Computed values

According to GGA-PBEsol, a Si dopant on a B site in a sheet of BN (11.1% Si) (remark: doubtful) has a CBM depth below vacuum of 3.09 eV.
At the r²SCAN level, an alpha-cristobalite-like CO2(100) slab (8.0 Å film) shows a CBM depth below vacuum of 3.10 eV.
According to PW91, a (100)-oriented surface of cesium rubidium selenide (CsRbSe) (P4/nmm) (8.6 Å film) has a CBM depth below vacuum of 1.04 eV.
According to GGA-PBEsol, a scheelite-type SrWO4(001) slab (11.8 Å film) has a CBM depth below vacuum of 2.94 eV.
According to GGA-PBE, a (110)-oriented surface of aluminum antimonide (AlSb) (15.2 Å film) has a CBM depth below vacuum of 4.12 eV. As measured, it has an electron affinity of 3.6 eV ((110) face, photoelectric threshold minus the band gap).
According to HSE06@PBE, the (010) surface of Ga5As4Sb (Cm) (6.1 Å film) has a CBM depth below vacuum of 4.54 eV.
According to LAK, a (111)-oriented surface of tin fluoride (SnF2) (Fm-3m) (6.7 Å film) has a CBM depth below vacuum of 1.58 eV.
According to LAK, a Mg2AsI(11-20) slab (R3m) (6.6 Å film) (remark: doubtful: the cell's symmetry or starting geometry may have kept it from a lower structure) has a CBM depth below vacuum of 3.28 eV.